Volume: theory against experiment

### Ba2Fe2OS2F2 (I4/mmm)
| source | value | notes |
|---|---|---|
| r²SCANh | 18.02 Å³/atom | calculated |
| GGA-PBEsol | 17.32 Å³/atom | calculated |
| HSE | 18.24 Å³/atom | calculated |
| vdW-DF-C09 | 17.36 Å³/atom | calculated |
| r²SCAN | 18 Å³/atom | calculated |
| experiment | 18.03 Å³/atom | diffraction |

### Li3Fe2(PO4)3 (R-3)
| source | value | notes |
|---|---|---|
| r²SCAN+U | 11.29 Å³/atom | calculated |
| experiment | 11.19 Å³/atom | diffraction |
| experiment | 11.21 Å³/atom | diffraction |

### gamma-Ca2SiO4 (Pnma)
| source | value | notes |
|---|---|---|
| DFT-LDA | 13.09 Å³/atom | calculated |
| r²SCAN | 13.71 Å³/atom | calculated |
| HSE | 13.78 Å³/atom | calculated |
| GGA-PBEsol | 13.64 Å³/atom | calculated |
| PBE0 | 13.76 Å³/atom | calculated |
| experiment | 14.02 Å³/atom | diffraction |
| experiment | 13.72 Å³/atom | diffraction |
| experiment | 13.81 Å³/atom | diffraction |
| experiment | 13.72 Å³/atom | diffraction |

### C6H5O4N2F (P21/c)
| source | value | notes |
|---|---|---|
| r²SCAN+rVV10 | 9.32 Å³/atom | calculated |
| experiment | 10.24 Å³/atom | 294 K, diffraction |
| experiment | 10.10 Å³/atom | 298 K, diffraction |